Simulation summary

## Bi2PbTe4, free-standing 2D crystal
DFT (PBEsol) results
orientationally averaged effective hole mass (harmonic average): 0.230 m_e
mean in-plane stiffness (2D Young's modulus): 69.73 N/m

## In2SrBaO5 [#9]
r2SCAN meta-GGA results
remark: doubtful
orientationally averaged effective hole mass (harmonic average): 0.725 m_e

## Bi2BrICl4, free-standing 2D crystal, biaxial in-plane strain ε = +1.5%
DFT (PBEsol) results
orientationally averaged effective hole mass (harmonic average): 3.024 m_e
energy relative to the unstrained structure: 0.979 meV per atom
average in-plane stress (tensile positive): 0.241 N/m

## Al2GaInSe6 [#6]
DFT (PBEsol) results
orientationally averaged effective hole mass (harmonic average): 0.726 m_e

## Mg2WGeO6 [R3]
DFT (PBE) results
remark: doubtful
orientationally averaged effective hole mass (harmonic average): 1.584 m_e

## Pb6SSe3Te2 [P3m1]
DFT (PBE) results
remark: doubtful
orientationally averaged effective hole mass (harmonic average): 0.114 m_e

## cubic PbCsBr3, strained +3% in shear between [110] and [001]
GLLB-SC results
orientationally averaged effective hole mass (harmonic average): 0.179 m_e
lab value: unstrained PbCsBr3 (Pnma): hole mass = 0.26 m_e (angle-resolved photoelectron spectroscopy)

## MoLaCsO5 [#129], external pressure of 9 GPa
DFT (PBE) results
remark: doubtful
orientationally averaged effective hole mass (harmonic average): 2.671 m_e

## ordered Zr0.5Ti0.5Cl4 [#3], +1% (001) biaxial strain
r2SCAN+D3(BJ) results
remark: doubtful
orientationally averaged effective hole mass (harmonic average): 1.935 m_e

## BiMnSbTe4, free-standing 2D crystal, biaxial in-plane strain ε = +1.2%
r2SCAN+rVV10 results
orientationally averaged effective hole mass (harmonic average): 0.285 m_e
highest spin moment of any atom: 4.366 μ_B

## RbCaI3 [Pnma]
DFT (PBEsol) results
orientationally averaged effective hole mass (harmonic average): 0.725 m_e

## ordered Sc0.6In0.4N [#12]
DFT (PBE) results
remark: doubtful: the differences between the cells may be largely numerical noise or rounding
orientationally averaged effective hole mass (harmonic average): 0.513 m_e

## ZnSO4 [#216]
DFT-LDA results
remark: doubtful
orientationally averaged effective hole mass (harmonic average): 6.403 m_e

## inverse spinel SnCd2O4 [#74]
r2SCAN meta-GGA results
remark: doubtful
orientationally averaged effective hole mass (harmonic average): 1.836 m_e

## Zn3K2P2Br2 [#46], strained +1.5% in shear between [001] and [100]
DFT (PBE) results
orientationally averaged effective hole mass (harmonic average): 1.147 m_e
energy relative to the unstrained structure: -0.002 meV per atom
τ: -0.017 GPa

## w-BN [#186], uniaxially strained by +1.5% along [0001]
DFT (PBEsol) results
orientationally averaged effective hole mass (harmonic average): 0.686 m_e

## β-CrPO4, +3% (001) biaxial strain
DFT (PBEsol) results
remark: not the ground state
orientationally averaged effective hole mass (harmonic average): 2.081 m_e
highest spin moment of any atom: 2.800 μ_B
energy relative to the unstrained structure: 15.96 meV per atom
mean in-plane stress (negative in compression): 8.552 GPa
lab value: unstrained CrPO4 (β, CrVO4 type, Cmcm): ordered moment = 2.5 μB (for Cr, neutron diffraction)

## Al2GaScN4 [#6]
DFT (PBEsol) results
remark: doubtful
orientationally averaged effective hole mass (harmonic average): 1.480 m_e

## BaTiO3 [Pm-3m], on the lattice of BaZrO3
DFT (PBEsol) results
remark: doubtful
orientationally averaged effective hole mass (harmonic average): 1.236 m_e

## GaAlSb2 [P3m1]
r2SCAN meta-GGA results
orientationally averaged effective hole mass (harmonic average): 0.125 m_e

## B2NP [#25], external pressure of 1 GPa
GFN1-xTB (tight binding) results
remark: doubtful
orientationally averaged effective hole mass (harmonic average): 0.663 m_e

## ZnCd3S3Se [#160]
DFT (PBEsol) results
orientationally averaged effective hole mass (harmonic average): 0.269 m_e
Voigt–Reuss–Hill shear modulus: 19.92 GPa
polycrystalline Young's modulus (Hill): 54.03 GPa
elastic stiffness c11: 94.26 GPa
elastic stiffness c12: 48.08 GPa

## t-HfO2
DFT (PBEsol) results
remark: doubtful
orientationally averaged effective hole mass (harmonic average): 1.234 m_e

## ordered CdSe0.25Te0.75 [#156], +2% (0001) biaxial strain
PW91 results
orientationally averaged effective hole mass (harmonic average): 0.145 m_e

## ZnMgGe2O6 [#146], uniaxially strained by -2.4% along [11-20]
DFT (PBEsol) results
remark: doubtful
orientationally averaged effective hole mass (harmonic average): 2.153 m_e

## Zn3Cd3Mg2O8 [#156], uniaxially strained by -2.4% along [0001]
DFT-LDA results
orientationally averaged effective hole mass (harmonic average): 0.713 m_e
energy relative to the unstrained structure: 2.237 meV per atom
uniaxial stress (+ tensile, − compressive): -2.131 GPa

## Sn2TiSi3O12 [#3], +1% (100) biaxial strain
r2SCAN meta-GGA results
remark: doubtful
orientationally averaged effective hole mass (harmonic average): 5.973 m_e

## NaK2Cl3 [#139], -1% (001) biaxial strain
PBE+D3(BJ) results
orientationally averaged effective hole mass (harmonic average): 1.820 m_e
energy relative to the unstrained structure: 1.233 meV per atom
mean in-plane stress (negative in compression): -0.571 GPa

## Al2GaIn2Sb5 [#8], -3% (001) biaxial strain
optB88-vdW results
orientationally averaged effective hole mass (harmonic average): 0.072 m_e

## Sn4SSe2Te [#6]
rev-vdW-DF2 results
orientationally averaged effective hole mass (harmonic average): 0.457 m_e

## SiO2 [#180], -1.5% (10-10) biaxial strain
DFT (PBEsol) results
remark: doubtful
orientationally averaged effective hole mass (harmonic average): 2.473 m_e

## Ta2O5 [Cm], +0.8% uniaxial strain along [001]
DFT (PBE) results
orientationally averaged effective hole mass (harmonic average): 2.272 m_e
energy relative to the unstrained structure: 0.665 meV per atom
uniaxial stress (+ tensile, − compressive): 2.207 GPa